| crystal | symmetry | system | theory | remark | result | lab value |
|---|---|---|---|---|---|---|
| In1 Na1 S2 | P-3m1 | - | vdW-DF-C09 | - | theoretical direct gap E_g,dir 1.989 eV | - |
| Si | C2/m | +4.5% biaxial strain parallel to (001), zero out-of-plane strain | hybrid DFT (HSE06) | - | theoretical direct gap E_g,dir 0.844 eV | unstrained Si (phase not stated): smallest direct gap = 3.4 eV (4 K) |
| Mo1 Te2 | P-6m2 | - | hybrid DFT (HSE06) | - | theoretical direct gap E_g,dir 1.504 eV | Mo1 Te2 (P63/mmc): smallest direct gap = 1.06 eV (spectroscopic ellipsometry) |
| ordered K0.5Na0.5SrBr3 | R3 | - | DD-PBE0+SOC | - | theoretical direct gap E_g,dir 7.219 eV | - |
| Al1 I4 Na1 | I-4 | - | DFT (LDA) | - | theoretical direct gap E_g,dir 3.642 eV | - |
| B1 Br2 Mg1 O3 Tl1 Zn1 | R3 | - | PBE0 | - | theoretical direct gap E_g,dir 5.845 eV; Voigt–Reuss–Hill shear modulus 13.37 GPa; Hill Young's modulus E_H 35.57 GPa; C11 87.28 GPa; C12 34.07 GPa; C13 20.92 GPa | - |
| Ga1 O4 Sc1 Zn1 | R3m | in the InGaZnO4 lattice | DFT (LDA) | - | theoretical direct gap E_g,dir 2.380 eV | - |
| rock-salt BaO | Fm-3m | +1% biaxial strain in the (001) plane | DFT (LDA) | - | theoretical direct gap E_g,dir 1.654 eV | unstrained BaO (NaCl type, Fm-3m): smallest direct gap = 3.98 eV (single crystal, 2 K, direct gap at X point) |
| ordered SrTa0.5Nb0.5F7 | Pm | -1.5% isotropic strain within the (001) plane | hybrid DFT (HSE06) | - | theoretical direct gap E_g,dir 7.012 eV | - |
| ordered Mg0.8Zn0.2S0.4Se0.6 | Imm2 | +1.5% isotropic strain within the (001) plane | hybrid DFT (HSE06) | - | theoretical direct gap E_g,dir 3.578 eV | - |
| Ba2 Br1 Sb1 | R-3m | - | WC | - | theoretical direct gap E_g,dir 1.020 eV | - |
| ordered SrSe0.8Te0.2 | Immm | uniaxially strained by +3.6% along [001] | r2SCAN0 | - | theoretical direct gap E_g,dir 3.737 eV | - |
| hexagonal LiO | - | - | mBJ | - | theoretical direct gap E_g,dir 4.803 eV | optical gap = 3.0 eV (powder, 295 K, UV/Vis diffuse reflectance) |
| ordered PbS0.4Se0.6 | I4/mmm | - | DFT (r2SCAN) | - | theoretical direct gap E_g,dir 0.636 eV | - |
| Ca1 Se2 Sn1 | R-3m | in the SrSnSe2 lattice | GLLB-SC | - | theoretical direct gap E_g,dir 1.973 eV | - |
| Cd1 Ga1 Se2 Te2 Tl1 | C2 | - | mBJ | - | theoretical direct gap E_g,dir 1.122 eV | - |
| ordered ZnS0.4Se0.4Te0.2 | R3m | - | DFT-PBEsol | - | theoretical direct gap E_g,dir 0.267 eV | - |
| ordered PbS0.5Se0.5 | C2/m | - | r2SCAN+SOC | - | theoretical direct gap E_g,dir 0.164 eV | PbS0.5Se0.5 (alloy, Fm-3m): band gap = 0.33 eV (300 K) |
| Ba1 Na4 P2 | R-3m | - | hybrid DFT (HSE06) | - | theoretical direct gap E_g,dir 1.590 eV | - |
| SnSi3 | Cm | - | DFT (LDA) | - | theoretical direct gap E_g,dir 0.476 eV | - |
| K2 O8 Pb1 Se2 | R-3m | -2.4% isotropic strain within the (11-20) plane | DFT (LDA) | - | theoretical direct gap E_g,dir 3.952 eV | - |
| O2 S3 Sb2 Sr2 | C2/m | +1.2% isotropic strain within the (001) plane | DFT-PBEsol | - | theoretical direct gap E_g,dir 1.049 eV | unstrained O2 S3 Sb2 Sr2 (P21/c): band gap = 2.44 eV (powder, diffuse reflectance) |
| As2 O7 Zn2 | C2/m | - | hybrid DFT (HSE06) | - | theoretical direct gap E_g,dir 4.660 eV | - |
| SrPdH2 | R-3m | - | M06-2X | - | theoretical direct gap E_g,dir 3.583 eV | - |
| NaCl-type CdS | - | uniaxially strained by +1% along [110] | WC | doubtful: the gap is so narrow that the bands may be crossed or inverted | theoretical direct gap E_g,dir 1.487 eV | unstrained CdS (P63mc): band gap = 2.4 eV (bulk) |
| N2 Si1 Sr1 | Cmce | - | DFT-PBEsol | - | theoretical direct gap E_g,dir 2.663 eV | N2 Si1 Sr1 (P21/c): band gap = 4.2 eV (powder, diffuse reflectance) |
| La1 O4 Ta1 | Cmc2_1 | -1.2% isotropic strain within the (010) plane | DFT (LDA) | - | theoretical direct gap E_g,dir 3.517 eV | - |
| PbZn4Te2Se3 | Cm | on the lattice of PbCd4Te2Se3 | DFT-PBEsol | - | theoretical direct gap E_g,dir 1.279 eV | - |
| ordered Ga0.75Al0.25P0.5As0.5 | P3m1 | - | N12-SX | - | theoretical direct gap E_g,dir 1.935 eV | - |
| K1 Li1 O2 Zn1 | P3m1 | - | DD-r2SCANH | - | theoretical direct gap E_g,dir 4.727 eV | - |
| ordered K0.5Rb0.5AlS2 | Pm | - | TASK | - | theoretical direct gap E_g,dir 6.100 eV | - |
| Bi1 Lu1 O3 | R-3 | under 8 GPa pressure | optB88-vdW | - | theoretical direct gap E_g,dir 2.011 eV | - |